First-principles data

When CdHgSeTe (Pm) is calculated with GGA-PBEsol, the lowest q = 0 optical phonon frequency ν$_{opt}$ (minus sign if imaginary) is 20.79 cm^-1. We ran MACE-MPA-0 (machine-learned potential) on TaOs$_2$In (Fm$\bar{3}$m) and found that its lowest q = 0 optical phonon frequency ν$_{opt}$ (minus sign if imaginary) is 127.8 cm^-1. When Ta$_2$VNi (P4/mmm) is calculated with MACE-MPA-0 (machine-learned potential), the lowest q = 0 optical phonon frequency ν$_{opt}$ (minus sign if imaginary) is 76.07 cm^-1. We ran GGA-PBEsol on W$_3$Si$_4$ (I4/mmm) and found that its lowest q = 0 optical phonon frequency ν$_{opt}$ (minus sign if imaginary) is 128.0 cm^-1. We ran GGA-PBEsol on BeCd$_5$S$_4$Se$_2$ (Cm) and found that its lowest q = 0 optical phonon frequency ν$_{opt}$ (minus sign if imaginary) is 36.90 cm^-1. When BaAuIn$_3$ (I4mm) (biaxial ε$_∥$ = -1%, (110) plane) is calculated with PET-MAD-S 1.6 (machine-learned potential), the lowest q = 0 optical phonon frequency ν$_{opt}$ (minus sign if imaginary) is 47.64 cm^-1. When La$_3$YAs$_4$ (Cmmm) (at the lattice parameters of La$_3$YSb$_4$) is calculated with HSE, the lowest q = 0 optical phonon frequency ν$_{opt}$ (minus sign if imaginary) is 54.74 cm^-1. When anti-CdI2-type Ti$_2$O (P$\bar{3}$m1) (uniaxially strained by +2% along [1$\bar{1}$00], zero transverse strain) is calculated with HSE, the lowest q = 0 optical phonon frequency ν$_{opt}$ (minus sign if imaginary) is 171.3 cm^-1. We ran GGA-PBEsol on ordered Ge$_{0.4}$Sn$_{0.6}$ (R3m) (biaxial ε$_∥$ = +4.5%, (0001) plane) and found that its lowest q = 0 optical phonon frequency ν$_{opt}$ (minus sign if imaginary) is 27.98 cm^-1. When RbNaAg$_2$Te$_2$ (P$\bar{3}$m1) is calculated with MACE-MPA-0 (machine-learned potential), the lowest q = 0 optical phonon frequency ν$_{opt}$ (minus sign if imaginary) is 39.48 cm^-1. We ran PET-MAD-S 1.6 (machine-learned potential) on ZrGa$_2$Ge (P4/mmm) (remark: doubtful: it relaxed to a cell whose proportions differ from the given one's by over 8%) and found that its lowest q = 0 optical phonon frequency ν$_{opt}$ (minus sign if imaginary) is -110.9 cm^-1. When ZrAsSe (Immm) is calculated with r²SCAN, the lowest q = 0 optical phonon frequency ν$_{opt}$ (minus sign if imaginary) is 104.2 cm^-1. As measured, Y2Si2O7 (C2/m) has a thermal conductivity of 6.5 W/(m K) (polycrystal, 295 K, TDTR on single grains). When β-Y$_2$Si$_2$O$_7$ (C2/m) is calculated with r²SCAN, the lowest q = 0 optical phonon frequency ν$_{opt}$ (minus sign if imaginary) is 110.9 cm^-1, the orientation-averaged phonon thermal conductivity at 300 K is 9.099 W/mK and the direction-averaged lattice contribution to the thermal conductivity at 300 K with every element isotopically pure is 9.112 W/mK. We ran PET-OMat-S (machine-learned potential) on PdSiGe (Pmn2$_1$) and found that its lowest q = 0 optical phonon frequency ν$_{opt}$ (minus sign if imaginary) is 55.65 cm^-1. We ran r²SCAN on Mg3BN3 (P63/mmc) (-0.75% biaxial strain in the (0001) plane) and found that its lowest q = 0 optical phonon frequency ν$_{opt}$ (minus sign if imaginary) is 53.23 cm^-1. We ran GGA-PBEsol on ordered Ge$_{3.5}$Si$_{1.5}$C$_2$ (R3m) and found that its lowest q = 0 optical phonon frequency ν$_{opt}$ (minus sign if imaginary) is 35.47 cm^-1.